Computed values

crystal	space group	case	theory	result	measured
Hg2Zn5Te7	I-4m2	-	HSE06	calculated widest DOS gap near the Fermi level E_F 1.192 eV; calculated energy of the lowest unoccupied state relative to the highest occupied state 1.192 eV	-
Bi4Si3O12	I-43d	Mg substituting for Bi, 1 in 8	HSE06	calculated widest DOS gap near the Fermi level E_F 5.155 eV; calculated energy of the lowest unoccupied state relative to the highest occupied state 0.000 eV; total spin moment per cell 0.999 μ_B; largest on-site spin moment 0.062 μ_B	undoped Bi4Si3O12 (I-43d): optical gap = 4.35 eV (single crystal, transmission cut-off wavelength)
ordered Hf0.75Ti0.25O2	Pm	-	HSE06	calculated widest DOS gap near the Fermi level E_F 3.940 eV; calculated energy of the lowest unoccupied state relative to the highest occupied state 3.940 eV	-
molybdic anhydride-II	-	Bi substitutional on Mo, x_Bi = 25%	HSE06	calculated widest DOS gap near the Fermi level E_F 2.560 eV; calculated energy of the lowest unoccupied state relative to the highest occupied state 2.560 eV; total spin moment per cell 1 μ_B	undoped MoO3 (orthorhombic, Pnma): band gap = 3.03 eV (powder, UV-vis diffuse reflectance)
CaZn7O8	P3m1	S substituting for O (site 1 of 4), 12.5% S	HSE06	calculated widest DOS gap near the Fermi level E_F 2.559 eV; calculated energy of the lowest unoccupied state relative to the highest occupied state 2.559 eV	-
Ba3W2O9	R-3m	Rb substituting for Ba (site 2 of 2), 1 in 6	r2SCAN+rVV10	calculated widest DOS gap near the Fermi level E_F 3.147 eV; calculated energy of the lowest unoccupied state relative to the highest occupied state 0.000 eV	-
S6Sb3Sc	P21/m	In substitutional on Sc, sublattice concentration 1/4	SCAN	calculated widest DOS gap near the Fermi level E_F 0.783 eV; calculated energy of the lowest unoccupied state relative to the highest occupied state 0.783 eV	-
Mg2C3 (dimagnesium tricarbide)	C2/m	-	HSE06	calculated widest DOS gap near the Fermi level E_F 2.348 eV; calculated energy of the lowest unoccupied state relative to the highest occupied state 2.348 eV	-